Simulation summary

Compound; Symmetry; System; measured; Theory; Remark; Volume [Å³ per atom]
tetragonal silicon(IV) oxide; I4₁/amd; -; SiO2 (P3221): volume 12.58 Å³/atom (298 K, diffraction); MACE-MPA-0 (machine-learned potential); -; 8.9
NiCuAl2; Imm2; -; -; DFT-PBEsol; -; 12.7
orthorhombic Fe₅Ir; Amm2; -; -; DFT-PBEsol; doubtful; 10.8
tetragonal CuV₇; I4/mmm; -; -; DFT-r2SCAN; -; 13.1
Ca2Ni3As; R-3m; -; -; DFT-PBEsol; -; 15.5
PbCd4Se5; Imm2; -3% uniaxial strain along [001]; -; DFT-HSE06; -; 30.8
tetragonal AlNiRu₂; P4/mmm; -; -; optPBE-vdW; -; 13.1
tetragonal Fe₃RhTa₄; P4/mmm; -; -; DFT-r2SCAN; -; 14.9